Computed values

With PET-OMat-S (machine-learned potential), we obtain for the tungsten niobium silicide W3NbSi8 in C2/m a lowest optical phonon at the zone centre (negative if imaginary) of 140.8 cm⁻¹. Calculations on Ge4SnSiN8 in R3m (+0.5% (0001) biaxial strain) with revPBE yield a mean electron mass of 0.19 m_e. Calculations on the molybdenum ruthenium nickel silicide Mo3RuNi2Si3 in P3m1 with PET-OMat-S (machine-learned potential) yield a volume of 15 Å³/atom. Calculations on Pd in Fm-3m (at 2.5 GPa) with GGA-PBEsol yield a volume of 14 Å³/atom. In experiments on Pd (Fm-3m) at ambient pressure, the volume is 14.71 Å³/atom (diffraction).